Within PET-OMat-S+D3(BJ) (machine-learned potential), wurtzite indium monoantimonide is found to have a Voigt–Reuss–Hill shear modulus of 16.72 GPa, an E$_{VRH}$ of 43.69 GPa, a second-order elastic constant C$_{11}$ of 61.57 GPa, a second-order elastic constant C$_{12}$ of 31.84 GPa, a second-order elastic constant C$_{13}$ of 17.86 GPa and a second-order elastic constant C$_{33}$ of 80.39 GPa. When InSb (F-43m) is measured, the shear modulus is 22.1 GPa (isotropic average of measured elastic constants). When InSb (zincblende, F-43m) is measured, the Young's modulus is 61.9 GPa (isotropic polycrystal average).
Within DFT-PBEsol, Cs$_{2}$BiSbTe$_{4}$ in C2/m is found to have a Voigt–Reuss–Hill shear modulus of 15.13 GPa, an E$_{VRH}$ of 38.36 GPa, a ν$_{H}$ of 0.268, a longitudinal sound velocity v$_{l}$ (polycrystalline) of 2.841 km/s and a transverse acoustic velocity v$_{T}$ in polycrystalline form of 1.600 km/s.
Within DFT-PBEsol, germanium(II) telluride (GeTe) in P6$_{3}$/mmc is found to have a Voigt–Reuss–Hill shear modulus of 29.30 GPa, an E$_{VRH}$ of 73.81 GPa, an energy relative to the R3m phase of 66.76 meV atom⁻¹, a ν$_{H}$ of 0.259, a longitudinal sound velocity v$_{l}$ (polycrystalline) of 3.855 km/s and a transverse acoustic velocity v$_{T}$ in polycrystalline form of 2.198 km/s. In the lab, GeTe (R3m) shows a shear modulus of 20 GPa (resonant ultrasound spectroscopy at room temperature), a Young's modulus of 50.9 GPa (resonant ultrasound spectroscopy at room temperature), a Poisson's ratio of 0.27 (resonant ultrasound spectroscopy at room temperature) and a longitudinal speed of sound of 3437 m/s, or 3.437 km/s. In the lab, GeTe (rhombohedral, R3m) shows a transverse speed of sound of 1.959 km/s (ceramic, 300 K, ultrasonic flaw detector).
Within DFT-PBE, α-quartz germanium(IV) oxide is found to have a Voigt–Reuss–Hill shear modulus of 25.14 GPa, an E$_{VRH}$ of 62.50 GPa, a second-order elastic constant C$_{11}$ of 60.76 GPa, a second-order elastic constant C$_{12}$ of 24.84 GPa and a second-order elastic constant C$_{13}$ of 25.48 GPa. In the lab, GeO2 (P3221) shows a C11 of 68.1 GPa (single crystal, Brillouin scattering), a C12 of 22 GPa (single crystal, Brillouin scattering) and a C13 of 32 GPa (single crystal, Brillouin scattering). In the lab, GeO2 (amorphous, vitreous) shows a Young's modulus of 43.3 GPa (298 K). In the lab, GeO2 (tetragonal, P42/mnm) shows a shear modulus of 150 GPa.
Within PET-OMat-S (machine-learned potential), Ni$_{5}$Se$_{8}$ (nickel selenide) in C2/m is found to have a Voigt–Reuss–Hill shear modulus of 32.73 GPa and an E$_{VRH}$ of 84.30 GPa.
B$_{2}$NP in R3m was studied in DFT-PBEsol, where its Voigt–Reuss–Hill shear modulus equals 187.4 GPa, its E$_{VRH}$ equals 439.2 GPa, its second-order elastic constant C$_{11}$ equals 444.9 GPa, its second-order elastic constant C$_{12}$ equals 98.53 GPa, its second-order elastic constant C$_{13}$ equals 80.47 GPa and its second-order elastic constant C$_{33}$ equals 613.9 GPa.
In$_{5}$AlSb$_{2}$As$_{4}$ in Pmm2 was studied in SevenNet-l3i5 (machine-learned potential), where its Voigt–Reuss–Hill shear modulus equals 19.21 GPa, its E$_{VRH}$ equals 50.70 GPa, its ν$_{H}$ equals 0.320, its empirical Vickers hardness estimate equals 2.900 GPa, its longitudinal sound velocity v$_{l}$ (polycrystalline) equals 3.751 km/s and its transverse acoustic velocity v$_{T}$ in polycrystalline form equals 1.931 km/s.
mercury(II) sulfate (HgSO$_{4}$) in Pmn2$_{1}$ was studied in SevenNet-l3i5 (machine-learned potential), where its Voigt–Reuss–Hill shear modulus equals 16.07 GPa and its E$_{VRH}$ equals 43.66 GPa.
the Nb-Ni-Zn compound Nb$_{6}$NiZn in Pm$\bar{3}$ was studied in PET-OMat-S (machine-learned potential), where its Voigt–Reuss–Hill shear modulus equals 62.99 GPa, its E$_{VRH}$ equals 167.0 GPa, its second-order elastic constant C$_{11}$ equals 295.8 GPa, its second-order elastic constant C$_{12}$ equals 91.71 GPa and its second-order elastic constant C$_{44}$ equals 45.13 GPa.
SnSiO$_{4}$ in Imm2 was studied in rigid-ion Morse (force field), where its Voigt–Reuss–Hill shear modulus equals 16.56 GPa and its E$_{VRH}$ equals 46.62 GPa.
Within SevenNet-l3i5 (machine-learned potential), FeCoCdPb in P4mm is found to have a Voigt–Reuss–Hill shear modulus of 18.59 GPa, an E$_{VRH}$ of 52.36 GPa, a second-order elastic constant C$_{11}$ of 108.5 GPa, a second-order elastic constant C$_{12}$ of 95.56 GPa, a second-order elastic constant C$_{13}$ of 85.84 GPa and a second-order elastic constant C$_{33}$ of 109.3 GPa.
Within DFT-PBE, Al$_{3}$GaP$_{4}$ (aluminum gallium phosphide) in P$\bar{4}$3m is found to have a Voigt–Reuss–Hill shear modulus of 48.03 GPa, an E$_{VRH}$ of 120.4 GPa, a second-order elastic constant C$_{11}$ of 125.4 GPa, a second-order elastic constant C$_{12}$ of 59.11 GPa and a second-order elastic constant C$_{44}$ of 61.57 GPa.
Within PET-OMAD-S (machine-learned potential), β′-AgZn in Pm-3m is found to have a Voigt–Reuss–Hill shear modulus of 25.01 GPa, an E$_{VRH}$ of 69.60 GPa, a second-order elastic constant C$_{11}$ of 113.2 GPa, a second-order elastic constant C$_{12}$ of 103.9 GPa, a second-order elastic constant C$_{44}$ of 62.71 GPa and a ν$_{H}$ of 0.392. In experiments on it, the C11 is 101.9 GPa (ultrasonic pulse-echo data of Matsuo 1980) and the C44 is 54.8 GPa (ultrasonic pulse-echo data of Matsuo 1980).
Within MACE-MPA-0 (machine-learned potential), Ba2BiNbO6 in P4/mmm is found to have a Voigt–Reuss–Hill shear modulus of 49.59 GPa, an E$_{VRH}$ of 128.7 GPa, a second-order elastic constant C$_{11}$ of 215.6 GPa, a second-order elastic constant C$_{12}$ of 53.24 GPa, a second-order elastic constant C$_{13}$ of 51.00 GPa and a second-order elastic constant C$_{33}$ of 210.0 GPa.
CdSnSSe in P4/mmm was studied in MACE-MPA-0 (machine-learned potential), where its Voigt–Reuss–Hill shear modulus equals 20.12 GPa, its E$_{VRH}$ equals 53.21 GPa, its second-order elastic constant C$_{11}$ equals 70.57 GPa, its second-order elastic constant C$_{12}$ equals 42.49 GPa, its second-order elastic constant C$_{13}$ equals 32.15 GPa and its second-order elastic constant C$_{33}$ equals 95.59 GPa.
InAlSb$_{2}$ (indium aluminum antimonide) in P3m1 was studied in PET-OMat-S (machine-learned potential), where its Voigt–Reuss–Hill shear modulus equals 21.93 GPa, its E$_{VRH}$ equals 56.15 GPa, its second-order elastic constant C$_{11}$ equals 73.24 GPa, its second-order elastic constant C$_{12}$ equals 30.43 GPa, its second-order elastic constant C$_{13}$ equals 22.00 GPa and its second-order elastic constant C$_{33}$ equals 87.62 GPa.